Simulation summary

Q: What does PBEsol give for a two-dimensional crystal of NdLaCl4?
A: The net magnetic moment is 0.69 μB/atom.

Task: estimate the PBE result for Y2Co12Ge7 in P-6.
Answer: net magnetic moment 0.15 μB/atom

Q: What does LDA give for a two-dimensional crystal of ordered VTe1.5S0.5?
A: The net magnetic moment is 0.19 μB/atom.

Q: What does HSE03 give for ordered Sr0.5Ca0.5RuO3 in No. 123 (remark: doubtful)?
A: The net magnetic moment is 0.40 μB/atom.

Task: estimate the LDA result for WReS3Se in P3m1.
Answer: net magnetic moment 0.05 μB/atom

Q: What does PBE+U give for cubic perovskite strontium ferrate(IV) in No. 221?
A: The net magnetic moment is 0.80 μB/atom.
When it is measured, the saturation moment per atom is 0.7 μB (in a saturating field, 4 K, pulsed-field magnetization along [111]).

Task: estimate the r2SCAN result for NaRhVO4 in No. 62.
Answer: net magnetic moment 0.00 μB/atom

Q: What does PBE give for La2Ni3Ge5 in No. 72?
A: The net magnetic moment is 0.00 μB/atom.